With HSEsol, we obtain for GeSe [R-3m, No. 166] a calculated smallest valence-to-conduction band gap at the same k-point of 0.356 eV. In experiments on GeSe (Pnma), the smallest direct gap is 1.15 eV (single crystal, room-temperature absorption).
Calculations on Sr2AgCuO4 [C2/m, No. 12] with HSE12 yield a calculated smallest valence-to-conduction band gap at the same k-point of 1.981 eV.
Calculations on SrBe2N2 [I4/mcm, No. 140] with HSE06 hybrid DFT yield a calculated smallest valence-to-conduction band gap at the same k-point of 3.179 eV.
With HSE06 hybrid DFT, we obtain for SnHfS2Se2 [C2, No. 5] a calculated smallest valence-to-conduction band gap at the same k-point of 1.404 eV.
Calculations on Hf2SnGeO8 [C222, No. 21] with evGW0@PBEsol yield a calculated smallest valence-to-conduction band gap at the same k-point of 5.190 eV.
With GLLB-SC, we obtain for NaYOsH6 [F-43m, No. 216] (at 4 GPa) a calculated smallest valence-to-conduction band gap at the same k-point of 5.033 eV.
Calculations on Pb2AlTaO6 [Fm-3m] (on the lattice of Ba2AlTaO6) with r2SCAN meta-GGA yield a calculated smallest valence-to-conduction band gap at the same k-point of 3.217 eV.
Calculations on Sc5AgS8 [F-43m, No. 216] with HSE06 hybrid DFT yield a calculated smallest valence-to-conduction band gap at the same k-point of 2.410 eV.